Compound & Space group & Functional & Shear modulus [GPa] & Young's modulus [GPa] & expt. \\
\hline
Zr4As3 & I-43d & r²SCAN & 65 & 168 & - \\
γ-Fe₂SiO₄ & - & r2SCAN+U & 68 & 183 & shear modulus 73.6 GPa (ultrasonic interferometry); Fe2SiO4 (Pnma): Young's modulus 141 GPa (296 K, from the bulk modulus and Poisson's ratio measured by Chung) \\
CuMgBeAlS4 & P21/c & r²SCAN & 29 & 76 & - \\
monoclinic Bi₂Sc₂In₂S₉ & P2₁/m & r2SCAN+rVV10 & 25 & 61 & - \\
BaBiO3 & R-3 & r²SCAN & 16 & 43 & - \\
tsumoite (BiTe) & - & r²SCAN & 14 & 36 & - \\
orthorhombic CaLaGe₃ & Fmmm & r²SCAN & 31 & 78 & - \\
orthorhombic Ba₂BiInSe₅ & Pnma & r2SCAN+rVV10 & 16 & 42 & - \\